HSE06 gives monoclinic ordered Al0.625Ga0.375P0.75Sb0.25 in Cm a calculated smallest valence-to-conduction band gap at the same k-point of 1.118 eV.
rVV10 gives monoclinic FeNb2S6 in Cc a DOS within ~0.4 eV of E_F of 0.396 states/eV per atom, a spin polarization around the Fermi energy of 11.27 %, a highest spin magnetic moment among all atomic sites of 0.946 Bohr magnetons and a total energy with respect to the Cm configuration with 67% unlike-atom pairs of 39.71 meV/atom.
PBEsol predicts that orthorhombic PdNi3 in Imm2 (FM state) has an a-axis lattice constant of 2.574 Å, a b-axis length of 8.279 Å, a length of lattice vector c of 4.350 Å, a ρ of 10.12 g cm⁻³ and a nearest-neighbor distance averaged over all atoms of 2.493 Å.
PET-OMat-S (machine-learned potential) gives Cu4NiAl5 in P4/mmm a C44 of 64.36 GPa and a Poisson's ratio ν_H in the Hill approximation of 0.395.
HSE06 predicts that orthorhombic Lu2SSe2 in Immm (ε_[001] = -2%, uniaxial) has a calculated band gap of 1.79 eV.
optB88-vdW gives hexagonal Fe9Pt in P-6m2 (constrained to the Ru9Pt lattice) a DOS within ~0.2 eV of E_F of 1.508 states/eV per atom, a spin polarization around the Fermi energy of -76.63 % and a highest spin magnetic moment among all atomic sites of 2.726 Bohr magnetons.
DD-r²SCANH gives triclinic C10H10F2CdN6O2 in P-1 a calculated smallest valence-to-conduction band gap at the same k-point of 6.152 eV.
vdW-DF predicts that Na2ZnSiSe4 in I-4 has an effective mass of electrons of 0.24 m0.
MACE-MPA-0 (machine-learned potential) predicts that rhombohedral Sc4AuCu2Ga in R-3m has a volume of 18.4 Å³ per atom.
OFR2 gives tetragonal LaY2Co2B2C3 in I4/mmm a DOS within ~0.2 eV of E_F of 0.637 states/eV per atom, a spin polarization around the Fermi energy of -41.24 % and a highest spin magnetic moment among all atomic sites of 0.560 Bohr magnetons.
r2SCAN gives tetragonal Ba2TaO4 in I4/mmm (ε_[001] = +1.6%, uniaxial) a DOS within ~0.2 eV of E_F of 0.315 states/eV per atom, a strain energy of 2.217 meV/atom and an applied uniaxial stress (σ > 0 for tension) of 2.488 GPa.
MACE-MPA-0 (machine-learned potential) gives trigonal ordered Zn0.5Hg0.5Se0.25Te0.75 in P3m1 a lowest Γ-point phonon frequency excluding acoustic modes (imaginary reported as negative) of 22.75 cm-1.
PET-MAD-S 1.6 (machine-learned potential) predicts that Hf3ZrSb2As2 in P-6m2 has a formation energy per atom of -0.97 eV atom⁻¹.
HSE06 predicts that orthorhombic FeBi2O6 in Pnnm has a highest spin magnetic moment among all atomic sites of 2.917 Bohr magnetons.
HSE06+D3(BJ) predicts that monoclinic C8H10P2 in P2_1/c (pressure: 4 GPa) (remark: doubtful) has a harmonic average of the effective mass of holes over crystal directions of 2.120 m0.
Experimentally, In0.5Ga0.5P (alloy, F-43m) has an electron mass of 0.092 m_e (film, optically detected cyclotron resonance). r2SCAN predicts that trigonal ordered In0.5Ga0.5P in P3m1 (-1.5% (0001) biaxial strain) has an effective mass of electrons of 0.18 m0.
PBEsol predicts that orthorhombic Hf2Zr4CoSn2 in Amm2 has a ρ of 9.161 g cm⁻³, a nearest-neighbor distance averaged over all atoms of 2.791 Å, an a-axis lattice constant of 3.420 Å, a b-axis length of 13.67 Å, a length of lattice vector c of 7.898 Å and a mean bond length between the Co site and its 6 nearest neighbours of 2.568 Å.
r2SCAN gives hexagonal Ti4ZnSiC2 in P-6m2 a DOS within ~0.2 eV of E_F of 0.433 states/eV per atom.
BEEF-vdW gives Sc2TaCo2 in Cmmm (remark: doubtful: it includes the strain energy of another functional's geometry) a formation energy per atom of -0.13 eV atom⁻¹.
LDA gives monoclinic IrPd2NiSi4 in Pm a volume of 13.6 Å³ per atom.
rigid-ion Morse (force field) gives rhombohedral NiGeO3 in R-3 (R-3-type order, 62% pairs of dissimilar atoms) (remark: not the ground state) a volume of 9.9 Å³ per atom.
rVV10 gives ErSeBr in Pmmn (on the lattice of ErSeI) a net magnetization of 0.99 Bohr magnetons per atom.
vdW-DF3-opt1 predicts that tetragonal LaCu4Sn2 in I4/mcm has a volume of 17.9 Å³ per atom.
PET-OMat-S (machine-learned potential) gives monoclinic LiMgSc8Cd2Zn4 in P2/m a lowest Γ-point phonon frequency excluding acoustic modes (imaginary reported as negative) of 48.27 cm-1.